Computed values

optB88-vdW predicts that zinc-blende AsGa (remark: without LO-TO splitting) has a highest Γ-point phonon frequency of 249 cm⁻¹. Experimentally, it has a highest zone-centre phonon of 269.1 cm⁻¹ (polycrystal, 295 K, micro-Raman).